Computed values

GGA-PBE predicts that an orthorhombic TiGeO4(010) slab [Cmmm] (film thickness 9.8 Å) has a mean distance to the nearest neighbour of 1.900 Å, a distance between the film's outermost nuclei of 9.018 Å and a shortest distance between two atoms of 1.827 Å.
RPBE predicts that a w-BN(10-10) slab [P6_3mc] (film thickness 11.0 Å) (remark: doubtful: it includes the strain energy of another functional's geometry) has a surface energy of 2.04 J/m2.
GGA-PBEsol gives a monoclinic GaAlAs2(010) slab [Cm] (film thickness 6.0 Å) an ionization potential of 5.21 eV.
GGA-PBEsol predicts that the (001) surface of Zn2Te3O8 [C2/c] (17.3 Å film) has an ionization potential of 5.86 eV.
GGA-PBE predicts that theta-Al2O3 has a computed smallest direct gap of 4.690 eV. When Al2O3 (R-3c) is measured, the band gap is 8.8 eV.
r2SCAN meta-GGA gives the (001) surface of rutile MgF2 [P42/mnm] (4.6 Å film) (remark: doubtful: it includes the strain energy of another functional's geometry) a surface energy of 1.27 J/m2.
GGA-PBEsol gives the (110) surface of chalcopyrite CuAlS2 [I-42d] (9.4 Å film) an electron affinity of 4.12 eV.
MACE-MPA-0 (machine-learned potential) gives the neutral B self-interstitial (B_i) in hexagonal Pd6AlBBi [P-6] (27-atom cell, μ_i = μ_i(pure element)) a formation energy of 0.33 eV.
GGA-PBEsol gives Li3TlTe3 [Pm-3m] a density of states within about 0.4 eV of the Fermi level of 0.409 states/eV per atom.
GGA-PBEsol predicts that a neutral Pb-site vacancy (V_Pb) in tetragonal PbTiO3 [P4mm] (30-atom supercell) has a mean outward shift of the defect site's first shell of neighbours of 0.200 Å and a largest shift of a host atom of 0.558 Å.
r2SCAN meta-GGA gives orthorhombic IrSn4 [Ccce] (remark: doubtful: it includes the strain energy of another functional's geometry) a formation energy of -0.14 eV/atom.
PBE0@PBE gives monoclinic Na2Be2O3 [P2_1/c] a computed widest gap near the Fermi level of 6.964 eV and a computed gap between filled and empty levels of 6.964 eV.